Calculated properties

Compound; Symmetry; Case; Functional; Remark; Result; measured
tetradymite-type Sb2SeTe2; -; -; PBE+D3(BJ); -; "lattice constant a 4.188 Å; lattice constant c 29.31 Å; density 6.464 g/cm³; mean distance to the nearest neighbour 2.987 Å; shortest distance from Sb to its first shell of neighbours 2.985 Å; longest distance from Sb to its first shell of neighbours 2.994 Å"; a = 4.188, c = 29.937 Å (302 K, diffraction)
arsenic; -; freestanding sheet, ΔL/L0 = +3% along the in-plane direction orthogonal to a shortest lattice vector, other dimensions clamped; HSE; -; electron affinity 3.63 eV; -
Zn3InScO6; R3m, #160; -; GGA-PBEsol; -; calculated smallest direct gap 1.322 eV; -
ordered Ba0.5Sr0.5HfO3; P4/mmm, #123; -2% uniaxial strain parallel to [010]; SevenNet-0 (machine-learned potential); -; "energy relative to the unstrained cell 4.339 meV/atom; uniaxial stress, positive in tension -4.777 GPa"; -
MoAl2; P4/mmm, #123; (001)-plane biaxial strain: +0.75%; r²SCAN; without LO-TO splitting; top optical phonon 370 cm⁻¹; -
ordered Sc0.25In0.5Al0.25N; Cmmm, #65; -; GGA-PBEsol; without LO-TO splitting; top optical phonon 645 cm⁻¹; -
K2PbGeO4; C2, #5; -; GGA-PBEsol; -; calculated smallest direct gap 2.998 eV; -
In6PAs5; Cm; -; r²SCAN; -; volume 28.0 Å³ per atom; -
NaScSTe; R3m; R3m order with 50% unlike pairs; r2SCANh; -; calculated band gap 1.36 eV; -
RuCoGeSi; P4mm, #99; -; SevenNet-0 (machine-learned potential); without LO-TO splitting; top optical phonon 340 cm⁻¹; -
ordered Mg0.5Cd0.5Te; R3m, #160; (0001)-plane biaxial strain: -0.75%; PET-OMat-S (machine-learned potential); -; "energy relative to the unstrained cell 0.748 meV/atom; mean in-plane stress, positive in tension -0.454 GPa"; -
ordered Ba0.5Sr0.5TiO3; Cm, #8; +2% (001) biaxial strain, out-of-plane dimension fixed; MACE-MPA-0+D3(BJ) (machine-learned potential); -; lowest optical phonon at the zone centre (negative if imaginary) 85.90 cm⁻¹; -
nickel; Fm-3m, #225; -; GGA-PBE; -; elastic Debye temperature 488.4 K; Debye temperature 440 K (calorimetric, fit at T near theta/2)
Li2BiNbO6; R3; -; GGA-PBE; -; "density 5.995 g/cm³; mean distance to the nearest neighbour 1.984 Å; lattice constant a 5.280 Å; lattice constant c 14.17 Å; mean distance from the Bi site to its 6 nearest neighbours 2.140 Å"; -
BaMn2Sb2; I4/mmm, #139; -1.2% uniaxial strain parallel to [110]; GGA-PBEsol; not the ground state; net moment 1.41 μB per atom; -
TaNbC2; P-6m2; P-6m2 order with 25% unlike pairs; PET-OMAD-S (machine-learned potential); -; volume 11.3 Å³ per atom; -
ordered Sn0.75Si0.25; P3m1, #156; -; rVV10; -; density of states within about 0.2 eV of the Fermi level 0.123 states/eV per atom; -
Sc2YN3; P-3m1, #164; -; MACE-MPA-0 (machine-learned potential); -; "elastic constant C44 145.4 GPa; Poisson's ratio (Hill average) 0.190; longitudinal speed of sound in a polycrystal 8.871 km/s; transverse speed of sound in a polycrystal 5.485 km/s; elastic Debye temperature 773.5 K"; -
manganese selenide; P6_3/mmc, #194; (11-20)-plane biaxial strain: +2.4%; GGA-PBEsol; not the ground state; "lattice constant a 3.816 Å; lattice constant c 5.805 Å; density 6.201 g/cm³; mean distance to the nearest neighbour 2.605 Å; shortest distance from Se to its first shell of neighbours 2.605 Å; longest distance from Se to its first shell of neighbours 2.650 Å"; "unstrained MnSe (Fm-3m): density 5.45 g/cm³; unstrained MnSe (NiAs type, P63/mmc): a = 3.87, c = 6.3 Å (powder, 4.2 K, neutron diffraction)"
W6Mo; Fmmm, #69; +1.5% uniaxial strain parallel to [010]; GGA-PBE; -; density of states within about 0.2 eV of the Fermi level 0.469 states/eV per atom; -
PbSr3F8; C2/m, #12; -; PET-MAD-S 1.6 (machine-learned potential); -; energy of formation -3.86 eV per atom; -
L12 Pt3In; Pm-3m, #221; -; PET-MAD-S 1.6 (machine-learned potential); -; volume 16.2 Å³ per atom; volume 15.86 Å³/atom (diffraction)
SnPtSe4; P-3m1, #164; -; PBE+D3(BJ); doubtful: it relaxed to a cell whose proportions differ from the given one's by over 8%; volume 22.5 Å³ per atom; -
BaZrTe3; P6_3/mmc, #194; -; GGA-PBEsol; -; volume 32.8 Å³ per atom; -